DFT results

Tl₂NiH₄ (I4/mmm, no. 139); DFT (LDA); computed band gap 0.00 eV
BaLaAlS4 (P21/m); M11; computed band gap 7.37 eV
RaO (F-43m); DFT (r2SCAN); computed band gap 1.76 eV
xenon (Xe) (Fmmm, no. 69); SCAN+rVV10; computed band gap 6.63 eV [measured: Xe (Fm-3m): band gap = 9.3 eV (6 K, Wannier fit to the exciton series in reflectivity)]
In5PSb4 (I-4), at 3 GPa; DFT (LDA) (remark: doubtful: the result may owe much to the strain of another method's geometry); computed band gap 0.00 eV
NbNi₂ (Fd3̄m, no. 227); revTPSS; computed band gap 0.00 eV
Hf₂Sn₃S₄Se₆ (P3m1, no. 156), (0001)-plane biaxial strain: -1.5%; HSE06+D3(BJ); computed band gap 0.95 eV
La₅As₄Bi (I4/mmm, no. 139), uniaxially strained by -1% along [110]; DFT (PBEsol); computed band gap 0.00 eV
BaAl₂ZrO₆ (P4/mmm, no. 123), under an applied pressure of 10 GPa; HSE06@PBE; computed band gap 3.62 eV
C9H9ClN2O2 (P-1), +2.4% biaxial strain in the (001) plane, other dimensions held; OFR2; computed band gap 2.48 eV
Ba₂YAgO₄ (P4/mmm, no. 123); HSEsol; computed band gap 3.15 eV
ordered Mg₀.₂Cd₀.₈O (I4/m, no. 87), uniaxially strained by -1% along [100]; hybrid DFT (HSE06); computed band gap 1.30 eV
C₁₀H₁₀O₄S₂ (P1̄, no. 2), under an applied pressure of 6 GPa; r2SCAN+D3(BJ); computed band gap 2.75 eV
Cs₂NbI₆ (Fm3̄m, no. 225), +2.4% biaxial strain parallel to (110), zero out-of-plane strain; DFT (r2SCAN) (remark: doubtful: a missing or small moment may come from starting with too little spin, or none); computed band gap 0.00 eV
NiCu₂ (C2/m, no. 12), under an applied pressure of 16 GPa; HISS; computed band gap 0.00 eV
NaGeO (I4/mmm, no. 139); hybrid DFT (HSE06); computed band gap 0.00 eV
C4HClN2S2 (P21/c), at 0.5 GPa; HSEsol; computed band gap 2.26 eV
Pb₃Cl₂Br₄ (P3̄m1, no. 164); HSE12s; computed band gap 3.43 eV
alpha-quartz germanium dioxide, under uniaxial strain of -3% in the [0001] direction, other dimensions fixed; MGGAC; computed band gap 4.77 eV [measured: unstrained GeO2 (hexagonal, quartz type, P3121): band gap = 6.6 eV]
Nb₅Mo₃ (P4/mmm, no. 123); hybrid DFT (HSE06); computed band gap 0.00 eV
ScAgAlSn (Pmmm, no. 47); hybrid DFT (HSE06); computed band gap 0.00 eV
L12 ScGa3 (Pm-3m); hybrid DFT (HSE06); computed band gap 0.00 eV [measured: band gap = 0 eV (a metal, no gap)]
Rh5RuAl6 (Cmmm); HSE12; computed band gap 0.00 eV
Mn₂Fe₃Al₄ (P3̄m1, no. 164), under an applied pressure of 4 GPa; DFT (PBEsol); computed band gap 0.00 eV